With r2SCAN meta-GGA, we obtain for Y$_2$BiInTa$_2$O$_{12}$ (#13) a modulus of rigidity (G) of 59 GPa and a modulus of elasticity in tension of 153 GPa.
With r2SCAN meta-GGA, we obtain for LaBN$_2$ (#2) a modulus of rigidity (G) of 60 GPa and a modulus of elasticity in tension of 156 GPa.
With r2SCAN+rVV10, we obtain for Be$_2$SiC$_2$ (#137) a modulus of rigidity (G) of 206 GPa and a modulus of elasticity in tension of 461 GPa.
Calculations on Ti4SiN3 (P63/mmc) with r2SCAN meta-GGA yield a modulus of rigidity (G) of 151 GPa and a modulus of elasticity in tension of 371 GPa.
With r2SCAN meta-GGA, we obtain for YHf$_8$Ga$_3$ (#123) a modulus of rigidity (G) of 54 GPa and a modulus of elasticity in tension of 137 GPa.
Calculations on Sr$_4$PbTi$_3$O$_{12}$ (#4) with DFT (PBEsol) yield a modulus of rigidity (G) of 75 GPa and a modulus of elasticity in tension of 191 GPa.
In the lab, SiC (F-43m) shows a shear modulus of 192 GPa (zinc blende (3C, beta), quoted earlier experiment) and a Young's modulus of 440 GPa (3C). With r2SCAN meta-GGA, we obtain for 3C-silicon carbide (#216) a modulus of rigidity (G) of 203 GPa and a modulus of elasticity in tension of 470 GPa.
With r2SCAN+rVV10, we obtain for Mg$_4$HgAl$_2$Te$_4$Se$_4$ (#119) a modulus of rigidity (G) of 15 GPa and a modulus of elasticity in tension of 40 GPa.
With r2SCAN meta-GGA, we obtain for W3Mn2Al (P-3m1) a modulus of rigidity (G) of 102 GPa and a modulus of elasticity in tension of 261 GPa.
With r2SCAN meta-GGA, we obtain for Nb$_5$S$_4$ (#87) a modulus of rigidity (G) of 65 GPa and a modulus of elasticity in tension of 168 GPa.
With r2SCAN meta-GGA, we obtain for MnFe$_4$CoRh$_2$ (#123) a modulus of rigidity (G) of 101 GPa and a modulus of elasticity in tension of 256 GPa.
Calculations on HfRuRh$_2$In$_2$ (#156) with r2SCAN meta-GGA yield a modulus of rigidity (G) of 85 GPa and a modulus of elasticity in tension of 222 GPa.
Calculations on ZrCo2Si2 (I4/mmm) with r2SCAN meta-GGA yield a modulus of rigidity (G) of 125 GPa and a modulus of elasticity in tension of 311 GPa.
Calculations on Nb$_2$PS (#44) with r2SCAN meta-GGA yield a modulus of rigidity (G) of 122 GPa and a modulus of elasticity in tension of 302 GPa.
With r2SCAN meta-GGA, we obtain for Mn$_2$Fe$_3$Si (#194) a modulus of rigidity (G) of 85 GPa and a modulus of elasticity in tension of 208 GPa.
With r2SCAN meta-GGA, we obtain for Nb$_3$SnP$_2$ (#187) a modulus of rigidity (G) of 83 GPa and a modulus of elasticity in tension of 214 GPa.